Simulation summary

HCl-covered GaN(10-10) (1.0 HCl/nm², initially bare), reaction HCl(g) → HCl(surface, split or whole), periodic surface cell, 0.99 nm² in area / HSE06//r2SCAN+rVV10 (remark: not checked against measurements) / average reaction energy from zero to this coverage -2.95 eV
Cl/Si(100)-(2×1) (two Cl per dimer, one on each atom), one impact of a neutral 5 eV H atom, incident along the normal, on a line that passes 1.91 Å from Si 1.2 Å below the top and 0.14 Å from Si 2.5 Å below the top, slab at 0 K, depths below the host's highest atom, negative above it / r2SCAN molecular dynamics (remark: one trajectory, not a mean) / projectile's kinetic energy 40.2 fs into the simulation 4.13 eV
CO adsorbed on freestanding monolayer h-BN, coverage 0.74 × 10¹⁴ cm⁻², molecular state / r2SCAN+rVV10 / adsorbate charge state from Bader charge analysis (net charge, electron gain negative) -0.01 e / adsorption-induced vacuum level shift 0.01 eV
wurtzite GaN co-doped with Ca (25% of cation sites) and Hf (25% of cation sites), zero external stress, random alloy modelled by one Ga24Ca12Hf12N48 SQS / HSE06 (remark: not checked against measurements) / unit-cell dimension a 3.457 Å / c-axis length 5.310 Å
Σ55 (9-52)[11-2] symmetric tilt grain boundary in fcc Al / r2SCAN / maximum interstitial hole radius (hole center to nearest nucleus) 2.29 Å
4H-SiC, rhodium at an interstitial site (Rh(i)), spin magnetic moments of 0 and 1 μB in charge states +3 and +2, respectively / HISS (remark: such values missed their lab check) / vertical emission energy for radiative electron capture at charge state +3 2.45 eV / vertical optical ionization energy, electron to the conduction band, initial charge state +2 3.40 eV / vertical emission energy for recombination of a valence band hole with the defect in charge state +2 0.28 eV / vertical excitation energy from the VBM to the defect level, initial charge state +3 1.23 eV
gas-phase dissociative ionization e⁻ + Nb(NtBu)(OH)2 → Nb(OH)2⁺ + NtBu + 2 e⁻ / PBE0-D3(BJ)//ωB97X-D3(BJ) (remark: not checked against measurements) / reaction threshold energy from thermochemistry at 0 K 12.09 eV
the gas-phase dissociative electron attachment e⁻ + MoCl4(NMe2) → MoCl3(NMe2) + Cl⁻ / B2GP-PLYP-D3(BJ)//ωB97X-D3(BJ) (remark: not checked against measurements; spin-contaminated) / reaction threshold energy from thermochemistry at 0 K -1.22 eV
amorphous Si3N4, surface groups: 4.3 NH2/nm² + 4.3 NH/nm², reaction Mo(MeCp)(CO)2(NO) → Mo(MeCp)(CO)(NO)* + CO (Mo(MeCp)(CO)2(NO) = dicarbonyl(methylcyclopentadienyl)(nitrosyl)molybdenum) at a full inhibitor layer of acetylacetone (enol) (bound by Hacac + NH2* → C5H7O2* + NH3; 3.4 per nm²), less one molecule per cell,, in-plane cell area 1.16 nm², pressure of the gas 10 Pa / transition-state theory on HSE06-D3(BJ)//r2SCAN+rVV10 (remark: not checked against measurements; an unconfirmed saddle; its edge-sharing tetrahedra may be unusually reactive; one patch of a glass that a learned potential made; the slab has a lower form; with estimated vibrations) / log10(r_net / s⁻¹) per site at 150 °C, competing reactions neglected -23.6 / log10(r_net / s⁻¹) per site at 250 °C, competing reactions neglected -19.4 / log10(r_net / s⁻¹) per site at 350 °C, competing reactions neglected -16.5
amorphous indium gallium zinc oxide with an atomic ratio of In:Ga:Zn = 2:1:1, In atom (neighbours O at 2.08, 2.15, 2.20, 2.24 and 2.26 Å; H at 1.84 Å; nearest metal Zn at 2.94 Å; 1.84 Å from the defect) at interstitial H (charge -1; as H on metal; nearest metals In at 1.8 Å, Zn at 1.9 Å, Zn at 1.9 Å, Zn at 2.3 Å and Ga at 3.2 Å) / HSE06 ΔSCF on r2SCAN geometries (remark: not checked against measurements; a learned potential made the glass; usually not the lowest form at this charge; without the cell's charged background, about 0.2 eV higher per unit of positive charge) / In 3d XPS binding energy shift vs. the mean over In atoms in the defect-free film -0.41 eV
Li2RhGa in F-43m / RPBE / length of lattice vector a 6.0609 Å [measured: a = 6.032 Å]
one Co atom on defect-free freestanding single-layer 1H-WSe2, as adsorbed / r2SCAN+rVV10 / Co Bader charge 0.34 e / m_Hirshfeld(Co) 1.19 Bohr magnetons / total magnetic moment 1 Bohr magnetons / r_min(Co–Se) 2.21 Å / r_min(Co–W) 2.58 Å
SiO2 (amorphous, Si-CH3 coverage 4.1 nm⁻²), surface O atom (bonded to 2 Si; 3.8 Å below the adsorbate-free surface's top heavy atom) beside reacted XeF2 (split into Xe (with no bond to the surface), CH3F (with CH3 from the slab, with no bond to the surface) and F (on Si)), adsorbate coverage of 0.69 per nm² / r2SCAN ΔSCF on r2SCAN+rVV10 geometries (remark: its lab check passed, but had no case like this; one small patch, and a learned potential made the glass; other products may be lower) / O 1s binding energy (referenced to the vacuum level of the adsorbate-free surface, calibrated to one measured line) 537.29 eV / O 1s core-level shift with respect to the substrate line -0.05 eV / initial-state O 1s chemical shift referenced to the substrate signal -0.02 eV / final-state component of the O 1s CLS (referenced to the substrate line) -0.03 eV
monoclinic HfO2, boron at an interstitial site (B(i)), μ_tot(q = -2) = 1 μB, μ_tot(q = -3) = 0 μB, q = -3 in a metastable atomic configuration / DD-r2SCAN (remark: one charge is never the lowest (negative U)) / charge-state transition level (2-/3-) referenced to the VBM 5.38 eV / charge-state transition level (2-/3-) under the CBM 1.20 eV
Cu in Fm-3m, free-standing 0.51 nm thick (110) film, 4 atomic layers, 300 K, current along [1-10] / PBEsol on rescaled r2SCAN geometries (remark: not checked against measurements) / ballistic conductance normalised to width 8.99 G₀/nm / Sharvin conductance per unit cross section G_Sh/A 1.38 ×10¹⁵ S/m² / ballistic conductance per area normalized to the bulk value 1.17 / CRTA conductivity divided by the bulk value at identical τ 1.14
carbon-doped oxide (SiCOH) with two CH3 for every three Si (amorphous Si27C18O45H54 model), reaction Si-CH3 + HF → Si-F + CH4 of one molecule with one Si-CH3 bond, at a typical Si–C linkage of 1.84 Å, target Si bonded to 3 O and 1 C, leaving C to 3 H and 1 Si, with Si–C–X angles of 110°, 111° and 111° / transition-state theory on r2SCAN+rVV10 (remark: not checked against measurements; the glass is a bond-switching model; may be several orders of magnitude too high; no tunnelling or back reaction) / log10 of the rate constant in s⁻¹ from the pre-reaction complex at 25 °C -17.9 / base-10 logarithm of the per-bond reaction rate in s⁻¹ under equilibrium with the gas phase (p = 1 bar, T = 25 °C) -18.1
gaseous NbO(OH), name: hydroxooxoniobium / ωB97M-V//ωB97X-D3(BJ) / lowest-energy spin multiplicity 3
polar orthorhombic (Pca21) Hf0.5Zr0.5O2 with Sc on 6.25% of the cation sites and compensating vacancies on 1.56% of the O sites, (001) film at 0% biaxial strain, one quasi-random Hf15Zr15Sc2O63 cell, uniform polarization reversal with the polar and spacer layers swapping roles / LDA (remark: the same calculation in r2SCAN+rVV10 missed its lab check; real films switch at far lower fields) / intrinsic coercive field from the maximum slope of the switching path, forward 11.1 MV/cm / backward-switching intrinsic E_c, from the steepest gradient of the energy–polarization path 10.2 MV/cm
amorphous In-Ga-Zn oxide (In:Ga:Zn = 1:1:4), Zn atom (bonded to 4 O; 2.51 Å from the defect) at interstitial H (charge +1; as a hydroxyl; nearest metals Ga at 2.5 Å, Zn at 2.5 Å, Zn at 2.6 Å, Zn at 2.7 Å and In at 2.8 Å) / r2SCAN (remark: such values missed their lab check; a learned potential made the glass) / ⁶⁷Zn C_Q -18.2 MHz / asymmetry parameter of the nuclear quadrupole interaction 0.60
Al3Y in P63/mmc, Al-Y divacancy / RPBE (remark: the same calculation in r2SCAN missed its lab check on diffusion in compounds) / E_f,eff (300 °C, stoichiometric composition) 2.97 eV
nitrogen-on-oxygen substitutional defect in InGaZnO4 (amorphous, low density, 4.75 g/cm³), charge state 0, N–Zn bond length 2.02 Å, N–In bond lengths 2.14 and 2.17 Å / r2SCAN (remark: a learned potential made the glass) / Bader charge on that N atom -1.10 e
wurtzite GaN with Ca on 4.17% of the cation sites and Nb on 2.08% of the cation sites, stress-free, one quasi-random Ga45Ca2NbN48 cell / HSE06 (remark: the same calculation in r2SCAN+rVV10 missed its lab check) / in-plane optical dielectric constant (perpendicular to c) 5.20 / optical dielectric constant along the c-axis 5.35
product complex of the gas-phase reaction Si(CH3)3(NHSi(CH3)3) + Si(NH2)(OSiH3)3 → Si(CH3)3(NHSi(OSiH3)3) + Si(CH3)3(NH2), singlet; second reactant: a molecular model of an amino group on oxide; surface modeled: silicon oxynitride / r2SCAN-D4//ωB97X-D3(BJ) (remark: not checked against measurements) / H − H(separated reactants) at 298 K -39.4 kJ/mol
cubic BAs in F-43m, substitutional yttrium on the boron site (Y(B)), q = 0, Y displaced into an interstitial–vacancy-like geometry, n_def = 1 × 10²⁰ cm⁻³ / HSE06 (partly with r2SCAN force constants) + T-matrix and Boltzmann transport (remark: the same calculation in r2SCAN missed its lab check; from a small supercell, whose images affect the defect strongly) / mean phonon-defect scattering rate τ⁻¹ at a frequency of 1.5 THz 1.5 ns⁻¹ / mean phonon-defect scattering rate τ⁻¹ at a frequency of 2 THz 8.3 ns⁻¹ / mean phonon-defect scattering rate τ⁻¹ at a frequency of 3 THz 140 ns⁻¹ / mean phonon-defect scattering rate τ⁻¹ at a frequency of 4 THz 130 ns⁻¹ / mean phonon-defect scattering rate τ⁻¹ at a frequency of 6 THz 99 ns⁻¹ / mean phonon-defect scattering rate τ⁻¹ at a frequency of 8 THz 100 ns⁻¹